When KGaF4 (P4/mmm) is calculated with PBEsol (remark: without LO-TO splitting), the highest-frequency Γ mode without LO–TO splitting is 620 cm⁻¹.
When lithium zinc phosphate (LiZnPO4) (#82) is calculated with MACE-MPA-0 (machine-learned potential) (remark: without LO-TO splitting), the highest-frequency Γ mode without LO–TO splitting is 950 cm⁻¹.
We ran PET-MAD-S 1.6 (machine-learned potential) on VTaO5 (#2) (remark: without LO-TO splitting) and found that its highest-frequency Γ mode without LO–TO splitting is 923 cm⁻¹.
We ran PBEsol on In3AlP3As (#6) (remark: without LO-TO splitting) and found that its highest-frequency Γ mode without LO–TO splitting is 400 cm⁻¹.
When hexagonal CoMnGe is calculated with SevenNet-0 (machine-learned potential) (remark: without LO-TO splitting), the highest-frequency Γ mode without LO–TO splitting is 248 cm⁻¹.
When BiCa2Sb2 (#71) (ε_biax = +2.4% in the (100) plane, all other strains zero) is calculated with r2SCAN (remark: without LO-TO splitting), the highest-frequency Γ mode without LO–TO splitting is 164 cm⁻¹.
We ran PET-MAD-S 1.6 (machine-learned potential) on Zn3HfAl2 (#123) (remark: without LO-TO splitting) and found that its highest-frequency Γ mode without LO–TO splitting is 296 cm⁻¹.
When Y2O2BrI (#99) (+6.75% shear, axes [110] and [001]) is calculated with rVV10 (remark: without LO-TO splitting), the highest-frequency Γ mode without LO–TO splitting is 514 cm⁻¹.
When molybdenum disilicide (MoSi2) (#123) is calculated with LDA (remark: without LO-TO splitting), the highest-frequency Γ mode without LO–TO splitting is 450 cm⁻¹. Measurements on MoSi2 (I4/mmm) find a highest zone-centre phonon of 440 cm⁻¹ (Raman scattering).
When NaFeO6Cl (P312) is calculated with r2SCAN (remark: without LO-TO splitting), the highest-frequency Γ mode without LO–TO splitting is 815 cm⁻¹.
When chalcopyrite cadmium germanium phosphide (#122) (ε_biax = -1% in the (001) plane) is calculated with HSE06 (remark: without LO-TO splitting), the highest-frequency Γ mode without LO–TO splitting is 397 cm⁻¹.
When CaZn2Sn (Fm-3m) is calculated with HSE06 (remark: without LO-TO splitting), the highest-frequency Γ mode without LO–TO splitting is 183 cm⁻¹.
We ran HSE06 on TaW2N3 (P4/mmm) (remark: without LO-TO splitting) and found that its highest-frequency Γ mode without LO–TO splitting is 667 cm⁻¹.
When CuAgSi (#187) is calculated with PBEsol (remark: without LO-TO splitting), the highest-frequency Γ mode without LO–TO splitting is 272 cm⁻¹.
When Ag2CuAu3 (#12) (uniaxially strained by +3% along [010], zero transverse strain) is calculated with r2SCAN (remark: without LO-TO splitting), the highest-frequency Γ mode without LO–TO splitting is 156 cm⁻¹.
When rutile vanadium dioxide (#136) is calculated with HSE12s (remark: without LO-TO splitting), the highest-frequency Γ mode without LO–TO splitting is 847 cm⁻¹. In the lab, VO2 (low-temperature phase, P21/c) shows a highest zone-centre phonon of 710 cm⁻¹ (infrared-active, E perpendicular to a_m, infrared spectroscopy).
When NiAuPb2 (P-3m1) (-3.6% biaxial strain in the (10-10) plane, other dimensions held) is calculated with r2SCAN (remark: without LO-TO splitting), the highest-frequency Γ mode without LO–TO splitting is 245 cm⁻¹.
When PbSe2 (Pa-3) (+2.4% biaxial strain in the (111) plane) is calculated with PBEsol (remark: without LO-TO splitting), the highest-frequency Γ mode without LO–TO splitting is 264 cm⁻¹.
When beta-Cu3Ti (uniaxially strained by -1.5% along [100], zero transverse strain) is calculated with PET-OMAD-S (machine-learned potential) (remark: without LO-TO splitting), the highest-frequency Γ mode without LO–TO splitting is 288 cm⁻¹.
We ran r2SCAN on rhombohedral La2MnNiO6 (R-3) (remark: without LO-TO splitting) and found that its highest-frequency Γ mode without LO–TO splitting is 662 cm⁻¹.
When In2AgCuS2Se2 (#1) is calculated with MACE-MPA-0 (machine-learned potential) (remark: without LO-TO splitting), the highest-frequency Γ mode without LO–TO splitting is 284 cm⁻¹.
We ran PBEsol on ZrV2Al2 (P4/mbm) (remark: without LO-TO splitting) and found that its highest-frequency Γ mode without LO–TO splitting is 461 cm⁻¹.
When SrBi2ZrO6 (R3) (at 4 GPa) is calculated with r2SCAN+D3(BJ) (remark: without LO-TO splitting), the highest-frequency Γ mode without LO–TO splitting is 640 cm⁻¹.
When Fr2NaAlF6 (Fm-3m) is calculated with LDA+SOC (remark: without LO-TO splitting), the highest-frequency Γ mode without LO–TO splitting is 535 cm⁻¹.
We ran HSE06 on W4Ta (#166) (ε_biax = +2% in the (11-20) plane) (remark: without LO-TO splitting) and found that its highest-frequency Γ mode without LO–TO splitting is 206 cm⁻¹.
We ran LDA on distrontium germanide (Sr2Ge) (#225) (remark: without LO-TO splitting) and found that its highest-frequency Γ mode without LO–TO splitting is 123 cm⁻¹.
When SrCu2SiS3Se (P1) (+1.6% biaxial strain in the (001) plane) is calculated with r2SCAN (remark: without LO-TO splitting), the highest-frequency Γ mode without LO–TO splitting is 503 cm⁻¹.
We ran PBEsol on ScPSe3 (P21/m) (remark: without LO-TO splitting) and found that its highest-frequency Γ mode without LO–TO splitting is 349 cm⁻¹.
When BiRhTi (#216) is calculated with PBEsol (remark: without LO-TO splitting), the highest-frequency Γ mode without LO–TO splitting is 211 cm⁻¹.
When Y2GeS (#122) is calculated with PET-MAD-S 1.6 (machine-learned potential) (remark: without LO-TO splitting), the highest-frequency Γ mode without LO–TO splitting is 255 cm⁻¹.
We ran PET-OMat-S (machine-learned potential) on AlCuPt2 (#139) (remark: without LO-TO splitting) and found that its highest-frequency Γ mode without LO–TO splitting is 270 cm⁻¹.
We ran PBEsol+SOC on CdAg3 (#221) (keeping the Ag3In lattice) (remark: without LO-TO splitting) and found that its highest-frequency Γ mode without LO–TO splitting is 153 cm⁻¹.